First-principles data

According to HSE06 hybrid DFT, rutile SnO2 has a calculated E_g^dir of 2.93 eV, a theoretical density of 6.94 g/cm^3 and a decomposition energy (negative if stable) of -458 meV/atom. When it is measured, the band gap is 3.8 eV (rutile, powder, UV-vis-NIR diffuse reflectance) and the density is 6.85 g/cm³ (tetragonal, 298 K).

At the HSE06 hybrid DFT level, half-Heusler ErNiBi (remark: 4f levels left out) shows a calculated E_g^dir of 1.06 eV.

At the HSE06 hybrid DFT level, Sr3GeBr2 (space group Immm) shows a calculated E_g^dir of 0.47 eV, a theoretical density of 3.96 g/cm^3 and a decomposition energy (negative if stable) of 9 meV/atom.

At the HSE06 hybrid DFT level, beta-TeO3 shows a calculated E_g^dir of 2.95 eV.

At the HSE06 hybrid DFT level, Ca4PdO6 (space group R-3c) shows a calculated E_g^dir of 3.59 eV.

According to HSE06 hybrid DFT, RbNbTeO6 (space group Imma) has a calculated E_g^dir of 4.41 eV.

At the HSE06 hybrid DFT level, hexagonal BaTiO3 (space group P63/mmc) shows a calculated E_g^dir of 3.36 eV, a calculated electronic band gap E_g with SOC included of 3.36 eV, a theoretical density of 5.92 g/cm^3 and a decomposition energy (negative if stable) of 5 meV/atom. Experimentally, BaTiO3 (P63/mmc) has a density of 5.8 g/cm³ (hexagonal). Experimentally, BaTiO3 (perovskite, P4mm) has a band gap of 3.3 eV (approximate). Experimentally, BaTiO3 (tetragonal, P4mm) has a smallest direct gap of 3.05 eV (single crystal, 298 K, from k^2 extrapolation, optical absorption edge).

According to HSE06+D3, SnS2 (space group Ibam) has a calculated E_g^dir of 3.04 eV, a theoretical density of 3.70 g/cm^3 and a decomposition energy (negative if stable) of 171 meV/atom. In experiments on SnS2 (P-3m1), the smallest direct gap is 2.88 eV (optical measurement). In experiments on SnS2 (hexagonal, P-3m1), the density is 4.5 g/cm³.